Computed values

gaseous IrO2Cl2, name: dichlorodioxoiridium
functional: ωB97M-V//ωB97X-D3(BJ)
Cl 3p share of the extra electron's orbital in the relaxed anion: 55 %
Ir 5d share of the extra electron's orbital in the relaxed anion: 44 %
root-mean-square radius of the extra electron's orbital in the relaxed anion: 2.1 Å

breakdown of Al(CH₂CHCH₂)Cl already adsorbed on Al/Ni-terminated NiAl(110) into AlCl* and CH₂CHCH₂*
functional: rev-vdW-DF2
remark: the saddle has no imaginary mode on a rigid slab
Al-C distance in the transition state (breaking bond): 3.29 Å
net Bader charge on the adsorbate in the transition state: -0.11 e
zero-point correction to the forward barrier: -0.03 eV

LaIr₂Si₂ (space group I4/mmm, no. 139)
functional: DFT-r2SCAN
lattice constant a: 4.127 Å
lattice constant c: 10.371 Å
experimental value: a = 4.111, c = 10.3 Å (ThCr2Si2-type (low-temperature polymorph), 300 K, powder XRD)

an antiparallel bilayer of SnS2 on H-MoTe2 in AbA BaC stacking, sites lettered from the bottom, anions in capitals, strained to a common lattice
functional: r²SCAN+rVV10
remark: not checked against measurements
calculated band gap: 0.20 eV

amorphous HfO2 with 6.7 OH per nm², reaction O-H* + Hf(NEtMe)4 → O-Hf(NEtMe)3* + HNEtMe (Hf(NEtMe)4 = tetrakis(ethylmethylamido)hafnium) at a full inhibitor layer of trimethoxy(propyl)silane (bound by Si(nPr)(OMe)3 + H* → SiC5H13O2* + CH4O; 2.5 per nm²), less one molecule per cell,, 1.19 nm² cell, gas at 10 Pa
functional: transition-state theory on ωB97M-V//r²SCAN+rVV10
remark: not checked against measurements; one patch of a glass that a learned potential made; with estimated vibrations
log10 of the reverse rate constant in s⁻¹ (250 °C): 1.3
log10 of the rate constant of desorption of the gaseous product in s⁻¹ (250 °C): 13.0
log10 of the reaction probability per collision (250 °C): -12.2

gas-phase dissociative electron attachment e⁻ + MoF5(NHMe) → MoF4(NHMe)⁻ + F
functional: ωB97M-V//ωB97X-D3(BJ)
remark: not checked against measurements
thermochemical threshold energy at 0 K: 0.61 eV

aluminum(III) oxide (Al₂O₃), PKA on the O sublattice, corundum structure, PKA coordinated by 4 Al, 190-atom supercell, T = 0 K, recoil away from a neighbor about 3° off that bond axis, 45° from the direction to a bonded neighbor, 60° from the c axis, impact parameter 1.0 Å with the O atom 4.5 Å ahead
functional: r²SCAN molecular dynamics
greatest kinetic energy of any other atom (after a recoil of 11.9 eV): 1.4 eV
greatest kinetic energy of any other atom (after a recoil of 17.2 eV): 2.2 eV
greatest kinetic energy of any other atom (after a recoil of 20.6 eV): 2.7 eV
greatest kinetic energy of any other atom (after a recoil of 24.8 eV): 3.1 eV
greatest kinetic energy of any other atom (after a recoil of 29.7 eV): 2.9 eV
greatest kinetic energy of any other atom (after a recoil of 32.6 eV): 2.7 eV

a-In–Ga–Zn–O with cation ratio In:Ga:Zn = 1:3:2, In atom (with a share of the trapped electrons; neighbours O at 2.10, 2.22, 2.30 and 2.49 Å; nearest metal Ga at 2.65 Å; 3.44 Å from the defect) at interstitial H (charge -1; as a hydroxyl; nearest metals Ga at 2.4 Å, Zn at 2.5 Å, Zn at 2.5 Å, Zn at 2.7 Å and Ga at 2.7 Å)
functional: HSE06 ΔSCF on r²SCAN geometries
remark: not checked against measurements; a learned potential made the glass; metals trap two of the electrons, and in HSE06 such forms are almost never as stable as charge +1; includes a lasting rearrangement of the glass; without the cell's charged background, about 0.2 eV higher per unit of positive charge
core-level In 3d binding-energy shift (relative to its element's mean in the defect-free film): -0.39 eV